[rVV10] GeInSbS4 [R3m]: formation energy from the elements = -0.46 eV/atom
[DFT (PBEsol)] MoCu [R-3m]: theoretical E_gap = 0.00 eV
[DFT (PBE)] NbW2Al6 [C222]: density of states within about 0.2 eV of the Fermi energy = 0.761 states/eV per atom
[DFT (PBE)] PbSn2O3 [P21/m]: formation energy from the elements = -1.21 eV/atom
[PET-MAD-S 1.6 (machine-learned potential)] TiCo [P-6m2]: average volume per atom = 13.1 Å^3/atom
[DFT (PBE)] trinickel silicide [Pm-3m]: average volume per atom = 10.8 Å^3/atom
[DFT (PBE)] SrZnS2 [R-3m]: formation energy from the elements = -1.21 eV/atom
[PW91] MnTaP2 [P-3m1]: theoretical E_gap = 0.00 eV
[PET-OMat-S+D3(BJ) (machine-learned potential)] aluminum arsenate [P3_121]: average volume per atom = 13.8 Å^3/atom; vs measured: volume = 13.63 Å³/atom (293 K, diffraction)
[PET-OMat-S (machine-learned potential)] InGa4P2Sb3 [R3m]: average volume per atom = 27.4 Å^3/atom
[GW (G0W0@PBE)] LiCuBr2 [P-4m2], +1.5% biaxial strain in the (001) plane: theoretical E_gap = 3.09 eV
[rev-vdW-DF2] W4SeTe7 [P3m1]: lattice parameter along the a axis = 3.505 Å, lattice parameter c = 27.98 Å, D_calc = 9.524 g/cc, mean nearest-neighbor separation = 2.707 Å